Simulation summary

compound, symmetry, system, method, remark, calculated minimum vertical band gap [eV], expt.
AsIn₃P₂, "P3m1, no. 156", -, r2SCAN, -, 0.613, -
wurtzite BN, -, -, LDA, -, 8.235, "BN (hexagonal (h-BN), P63/mmc): smallest direct gap 6.4 eV (film, 300 K, photocurrent spectroscopy)"
rock-salt ILi(110), -, 17.0-Å-thick slab, r2SCAN+D3(BJ), -, 4.486, bulk ILi (Fm-3m): band gap 5.9 eV
NbO₄Y(001), "P2₁, no. 4", 15.8-Å-thick slab, PBE0@PBE, -, 4.738, "bulk NbO4Y (monoclinic fergusonite, C2/c): band gap 4.56 eV (powder, 300 K, diffuse reflectance)"
antifluorite Li₂Se(111), -, 3.4-Å-thick slab, PBE0@PBE, -, 4.615, -
CCsNS, "Pnma, no. 62", -, PBEsol, -, 4.199, -
B1 OZn(110), -, 15.1-Å-thick slab, rev-vdW-DF2, doubtful: the gap is so narrow that the bands may be crossed or inverted, 0.122, "bulk OZn (wurtzite, P63mc): band gap 3.37 eV"
BiSbSe₂Te, "R3m, no. 160", "2D sheet, layer count 3", HSE06@PBE, -, 0.847, "bulk BiSbSe2Te (alloy, R-3m): band gap 0.26 eV (5 K, onset of infrared transmittance)"